formula  space group  case  experiment  method  remark  result
NbZrSi2  Pmc21  -  -  r2SCAN  -  volume 16.5 Å³ per atom
3C-silicon carbide  -  -  density = 3.21 g/cm³ (3C), a = 4.348 Å (cubic)  PBEsol  -  density 3.215 g/cm³; mean distance to the nearest neighbour 1.888 Å; lattice constant a 4.359 Å; mean distance from the C site to its 4 nearest neighbours 1.888 Å
lead iron tantalate  Fm-3m  ferromagnetic order  -  PBEsol  -  magnetic moment 0.10 μB per atom
Co8Ta3Ti  P-4m2  -  -  PBEsol  -  volume 12.2 Å³ per atom
NbTaLi2O6  R-3  -  -  PBEsol  doubtful: it includes the strain energy of another functional's geometry  formation energy -2.66 eV per atom
Cs2AuBiI6  P4/mmm  -  -  r2SCAN  -  formation energy -1.01 eV per atom
ScLiTe2  R3m  -  -  PBE  doubtful: it includes the strain energy of another functional's geometry  formation energy -0.95 eV per atom
Al8Mn4Eu  I4/mmm  -  -  PBE+U  -  lattice constant a 8.952 Å; lattice constant c 5.065 Å
ReVS2Te2  Pm  -  -  PBE+D3(BJ)  -  mean distance from the V site to its 6 nearest neighbours 2.518 Å
AlSi2NbO8  I-4m2  -  -  PET-OMat-S (machine-learned potential)  -  volume 10.0 Å³ per atom
Ir2Au2Ga3Al3  Pm  +0.8% uniaxial strain along [001]  -  LDA  -  longest distance from Au to its first shell of neighbours 3.159 Å; mean transverse strain -0.246 %
PbZrO3  Pm-3m  on the lattice of PbTiO3  -  PBE+U  -  hole mass (harmonic mean over directions) 0.386 m_e
Ta2CGe  R-3m  -  -  PET-MAD-S 1.6 (machine-learned potential)  -  elastic constant C44 53.06 GPa; Poisson's ratio (Hill average) 0.324; longitudinal speed of sound in a polycrystal 4.404 km/s; transverse speed of sound in a polycrystal 2.245 km/s; elastic Debye temperature 309.0 K
SiGe  P63/mmc  -  -  PET-OMAD-S (machine-learned potential)  -  shear modulus (Hill average) 46.45 GPa; Young's modulus (Hill average) 116.0 GPa; elastic constant C11 143.7 GPa; elastic constant C12 53.10 GPa; elastic constant C13 35.44 GPa; elastic constant C33 158.4 GPa
rutile germania  -  +1.2% equibiaxial strain in (001)  unstrained GeO2 (rutile, P42/mnm): band gap = 4.68 eV (10 K, optical absorption)  GW (G0W0@PBE)  -  calculated band gap 3.48 eV
V6CN5  P2/m  -  -  r2SCAN  -  lattice constant a 5.036 Å; lattice constant b 2.903 Å; lattice constant c 7.147 Å; density 6.162 g/cm³; mean distance to the nearest neighbour 2.033 Å; β of the conventional cell 90.08 °
TiHf2O6  P-3m1  -  -  PBEsol  -  volume 10.1 Å³ per atom
Sn6SSe5  Amm2  -3% equibiaxial strain in (001)  -  rev-vdW-DF2  -  lattice constant a 12.37 Å; lattice constant b 4.104 Å; lattice constant c 11.88 Å; density 6.271 g/cm³; mean distance to the nearest neighbour 2.749 Å; shortest distance from Sn to its first shell of neighbours 2.638 Å
trigonal Se  P3221  -  C33 = 76.1 GPa (trigonal, single crystal, 298 K), C44 = 18.3 GPa (at room temperature, on a single crystal), Poisson's ratio = 0.27, longitudinal speed of sound = 3350 m/s (293 K), Debye temperature = 151 K (trigonal, calorimetric); Se (amorphous): transverse speed of sound = 0.96 km/s (290 K)  PBE+D3(BJ)  -  elastic constant C33 99.28 GPa; elastic constant C44 40.12 GPa; Poisson's ratio (Hill average) 0.207; longitudinal speed of sound in a polycrystal 3.247 km/s; transverse speed of sound in a polycrystal 1.974 km/s; elastic Debye temperature 224.0 K
Cd5SSe2Te2  R3m  -  -  SevenNet-l3i5 (machine-learned potential)  -  elastic constant C44 11.40 GPa
Cd4SeTe3  R3m  +3% equibiaxial strain in (10-10)  -  optB88-vdW  doubtful: the gap is so narrow that the bands may be crossed or inverted  calculated band gap 0.05 eV
Ag2NaSbS4  I-42m  -  -  PBEsol  -  calculated smallest direct gap 0.579 eV
Na2CO3  C2/m  +3% biaxial strain in the (010) plane  Na2CO3 (C2/m): highest zone-centre phonon = 1425 cm⁻¹ (film, 80 K, infrared absorption)  PBE  without LO-TO splitting  highest zone-center phonon 1400 cm⁻¹
CrVN2  P63/mmc  -  -  PET-OMat-S (machine-learned potential)  -  shear modulus (Hill average) 244.5 GPa; Young's modulus (Hill average) 579.6 GPa; elastic constant C11 563.4 GPa; elastic constant C12 109.1 GPa; elastic constant C13 158.7 GPa; elastic constant C33 847.0 GPa